HSE06 gives Mo2InCsO8 (P-3m1) a volume of 20.7 Å³ per atom.
Stillinger-Weber (force field) predicts that Zn4SSe3 (Amm2) has a volume of 22.1 Å³ per atom.
PBEsol predicts that orthorhombic perovskite ZnGeO3 has a volume of 9.4 Å³ per atom.
SevenNet-0 (machine-learned potential) predicts that rock-salt InAs (at 3 GPa) has a volume of 22.7 Å³ per atom. When InAs (F-43m) at ambient pressure is measured, the volume is 27.79 Å³/atom (diffraction).
CHGNet 0.3.0 (machine-learned potential) predicts that AlGa7N8 (Cm) (at 2 GPa) has a volume of 11.4 Å³ per atom.
PBEsol gives AlInMo4C2 (P-6m2) a volume of 13.7 Å³ per atom.
PBEsol predicts that Ni5Mn4 (I4/mmm) (remark: not the ground state; doubtful) has a volume of 10.3 Å³ per atom.
PBEsol predicts that WPd7 (I4/mmm) has a volume of 14.6 Å³ per atom.
rev-vdW-DF2 gives Hf2NbSe3Te3 (P3m1) (-2% biaxial strain in the (0001) plane) a volume of 25.2 Å³ per atom.
HSE06 gives SiC (P3m1) a volume of 10.6 Å³ per atom. In experiments on SiC (51-layer polytype, R3m), the volume is 10.34 Å³/atom (diffraction).
r2SCAN+rVV10 gives Tl2Te5 (Cmc21) a volume of 35.5 Å³ per atom.
r2SCAN+D4 predicts that Kr (Fm-3m) (at 4.5 GPa) has a volume of 31.6 Å³ per atom.
rVV10 gives CI3F (Pnma) (at 6 GPa) a volume of 24.8 Å³ per atom.
MACE-MPA-0 (machine-learned potential) predicts that SnPtMg2 (Cmc21) has a volume of 20.4 Å³ per atom.
r2SCAN+D3(BJ) predicts that Si4GeSn3 (P3m1) has a volume of 25.5 Å³ per atom.
WC gives InPO4 (P6222) a volume of 18.4 Å³ per atom. As measured, InPO4 (Cmcm) has a volume of 11.75 Å³/atom (diffraction).
r2SCAN+D3(BJ)-ATM predicts that α-V2Mg2O7 (-3% uniaxial strain along [010]) has a volume of 11.4 Å³ per atom. In the lab, unstrained V2Mg2O7 (P21/c) shows a volume of 11.74 Å³/atom (diffraction).
PET-OMat-S (machine-learned potential) predicts that Ni2Ag2Sn3 (Amm2) has a volume of 19.5 Å³ per atom.
rigid-ion Morse (force field) gives tetragonal TiCaO3 (I4/mcm) a volume of 11.3 Å³ per atom. In the lab, it shows a volume of 11.76 Å³/atom (298 K, diffraction).
BEEF-vdW predicts that V5Ge (Cmmm) has a volume of 13.5 Å³ per atom.
r2SCAN gives GaAl2Zn3Rh6 (Cmmm) a volume of 13.3 Å³ per atom.
r2SCAN gives AlZnZr2 (Pmmm) a volume of 18.8 Å³ per atom.
PBEsol predicts that Sc3Y3AsS5 (Cm) has a volume of 19.3 Å³ per atom.
r2SCAN gives AlNb3N2 (P63/mmc) a volume of 13.1 Å³ per atom.